At the r2SCAN meta-GGA level, ReTaSc2C4 [P63/mmc, no. 194] shows a calculated band gap of 0.0 eV.

According to G₀W₀@r²SCAN (with r²SCAN's spin-orbit coupling added), Na2GeS3 [Aea2, no. 41] has a calculated minimum direct band gap (G0W0+SOC) of 4.44 eV and a calculated minimum direct gap minus fundamental gap from G0W0 with spin-orbit coupling of 0.00 eV.

According to HSE06, with r²SCAN's spin-orbit correction, AlCdAuLi3As3 [C2221, no. 20] (wavelength: 780, thickness: 2500, diameter: 30, bias: 5, gap: HSE06, bands: semilocal) has a calculated photodiode E_g of 0.74 eV.

At the B3LYP level, Al2InAgPd2Ti3Li2 [Imm2, no. 44] shows a magnetization M of 0.0 Bohr magnetons per atom.

At the r2SCAN meta-GGA level, HfZrN2 [R-3m] shows a r2SCAN resistivity of a square wire of width 8 nm at 300 K of 26.7 μΩ cm.

According to r²SCAN+rVV10, InZnCdSbTe2 [Pmn21, no. 31] has a mean atomic volume of 32 Å^3/atom.

At the r2SCAN meta-GGA level, Ag2Na [Fd-3m, no. 227] shows a calculated band gap of 0.0 eV. Experiment gives it a band gap of 0 eV (a metal, no gap).

At the r²SCAN+rVV10 level, InNaSb2 [Pca21, no. 29] shows a mean atomic volume of 32 Å^3/atom.